Simulation summary

With DFT (r2SCAN), we obtain for MnIrCoSn in F-43m a stiffness matrix element C12 of 156.8 GPa, a stiffness matrix element C44 of 107.6 GPa, a largest single-site spin moment (m_max) of 3.702 Bohr magnetons, a VRH Poisson's ratio of 0.327, a speed of sound (longitudinal, polycrystalline) of 4.805 km/s and an aggregate shear-wave velocity V_S of 2.434 km/s.
With DFT-PBEsol, we obtain for luzonite Cu₃AsS₄ (at 1.5 GPa) an average DOS within approximately ±0.2 eV of the Fermi level of 0.145 states/eV per atom.
Calculations on TiCoF₆ in Fm-3m, No. 225 with MACE-MPA-0 (machine-learned potential) yield a volume of 15.2 Å³ per atom.
With r²SCAN0, we obtain for ZnCdSSe in P6₃mc, No. 186 (+2% biaxial strain in the (10-10) plane, other dimensions held) a theoretical direct gap E_g,dir of 2.948 eV. In the lab, Cd0.5Zn0.5S0.5Se0.5 (wurtzite, P63mc) shows a band gap of 2.45 eV (film, 300 K, optical transmission).
With DFT-PBEsol, we obtain for SnNiCu₂O₄ in P2/m, No. 10 (spins up-up-down-down) a largest single-site spin moment (m_max) of 1.490 Bohr magnetons and a ΔE with respect to the FM-start solution of -8.228 meV per Ni atom.
Calculations on Co5Al7 in Amm2 with MACE-MPA-0 (machine-learned potential) yield a Voigt–Reuss–Hill shear modulus of 50.75 GPa, a Hill-averaged Young's modulus of 135.3 GPa, a VRH Poisson's ratio of 0.333, a speed of sound (longitudinal, polycrystalline) of 6.223 km/s, an aggregate shear-wave velocity V_S of 3.115 km/s and a θ_D from the mean sound velocity of 444.8 K.
With DFT (r2SCAN), we obtain for TlBa₂SbO₆ in Fm-3m, No. 225 (-4.5% biaxial strain in the (001) plane) a total energy per atom referenced to zero strain of 57.94 meV atom⁻¹ and a mean biaxial stress (tension positive) of -15.28 GPa.
With MACE-MPA-0 (machine-learned potential), we obtain for MnLa₃Mg in Pm-3m, No. 221 a formation energy per atom of 0.07 eV atom⁻¹.
Calculations on Al₄PAsSb₂ in Cm, No. 8 (-3% uniaxial strain along [001]) with DFT (r2SCAN) yield a volume of 24.9 Å³ per atom.
With TPSS, we obtain for SnGeSe2 in P21/m (remark: doubtful: it includes the strain energy of another functional's geometry) an energy relative to the ordered P21/c structure of 7.830 meV atom⁻¹.
Calculations on ordered GaSe₀.₅S₀.₅ in P2₁/m, No. 11 with rev-vdW-DF2 yield a harmonic average of the effective mass of holes over crystal directions of 0.284 m_e, a Voigt–Reuss–Hill shear modulus of 18.77 GPa, a Hill-averaged Young's modulus of 46.88 GPa and a VRH Poisson's ratio of 0.248.
Calculations on A15 PtMo₃ (-2% biaxial strain in the (001) plane) with MS1 yield an average DOS within approximately ±0.2 eV of the Fermi level of 0.950 states/eV per atom, a total energy per atom referenced to zero strain of 23.96 meV atom⁻¹ and a mean biaxial stress (tension positive) of -12.95 GPa.
Calculations on CdBeZn2S4 in I-42m with DFT (r2SCAN) yield a formation energy per atom of -0.98 eV atom⁻¹.
With hybrid DFT (HSE06), we obtain for KSmO2 in R-3m (remark: doubtful: the run may have ended in a false, metastable or unconverged electronic or spin state) a largest single-site spin moment (m_max) of 5.004 Bohr magnetons.
With vdW-DF2, we obtain for InCs₂H₅ in P4/mmm, No. 123 a harmonic average of the effective mass of holes over crystal directions of 0.906 m_e.
Calculations on NbLiS₂ in P-6m2, No. 187 with PBEsol+DMFT yield a theoretical electronic band gap of 0.67 eV.
Calculations on In₂PdRh in Fm-3m, No. 225 with vdW-DF-cx yield an average DOS within approximately ±0.2 eV of the Fermi level of 0.527 states/eV per atom and an average Fermi velocity of 6.619 10⁵ m/s.
Calculations on CdAg₂SiS₂Se₂ in C2, No. 5 (+1.6% uniaxial strain along [010], other dimensions held) with hybrid DFT (HSE06) yield an avg. NN distance r_NN of 2.344 angstrom, a shortest Cd–neighbor distance in the first coordination shell of 2.610 angstrom and a largest Cd–ligand distance in the first coordination shell of 2.691 angstrom.
Calculations on Cu₆PNbS₈ in P-4m2, No. 115 with DFT-PBEsol yield a volume of 20.9 Å³ per atom.
With HSE06+D3(BJ), we obtain for V2TiReS8 in Pmm2 (Pmm2 order with 0% unlike pairs) (remark: doubtful: it includes the strain energy of another functional's geometry) an energy difference ΔE with respect to the Pmm2 arrangement having 57% dissimilar-atom pairs of -0.093 meV atom⁻¹.
With hybrid DFT (HSE06), we obtain for Ti₃PbO₇ in P2₁/m, No. 11 (+3% uniaxial strain along [010], other dimensions held) a theoretical direct gap E_g,dir of 3.708 eV.
With TASK, we obtain for Ca₂SeF₂ in P-3m1, No. 164 (remark: doubtful) a harmonic average of the effective mass of holes over crystal directions of 0.966 m_e.
With HISS+SOC, we obtain for HfPo in F-43m, No. 216 (remark: doubtful: it includes the strain energy of another functional's geometry) an E − E(NiAs-type) of 864.6 meV atom⁻¹.
Calculations on Hg₇S₃Te₄ in R3m, No. 160 with DFT (r2SCAN) yield a formation energy per atom of -0.15 eV atom⁻¹.
Calculations on Hg₂Cd₂STe₃ in P3m1, No. 156 with Stillinger-Weber (force field) yield a compression modulus of 47 GPa.
With hybrid DFT (HSE06), we obtain for GaInS₃ in P6₁, No. 169 a volume of 24.1 Å³ per atom.
With DD-RSH-CAM, we obtain for Ga₂BN₃ in Imm2, No. 44 (at 5 GPa) a theoretical electronic band gap of 4.77 eV.
Calculations on Ga₄NPAs₂ in Pmm2, No. 25 with GFN1-xTB (tight binding) yield an energy relative to the ordered P-4m2 structure of 18.33 meV atom⁻¹.
Calculations on FeCuS₂ in I-4, No. 82 (+3% uniaxial strain along [001]) with PBEsol+DMFT yield a largest local d moment surviving at long times in the paramagnet of 2.289 Bohr magnetons and a largest instantaneous d-shell magnetic moment of 2.703 Bohr magnetons.
Calculations on MgCuF6 in C2/m with WC yield an average DOS within approximately ±0.2 eV of the Fermi level of 0.428 states/eV per atom.
With DFT (r2SCAN), we obtain for MgCd3Zn2S6 in Cm a harmonic average of the effective mass of holes over crystal directions of 0.539 m_e.
With WC, we obtain for IrNaS₂ in P-3m1, No. 164 a conduction-band effective mass of 0.37 m_e.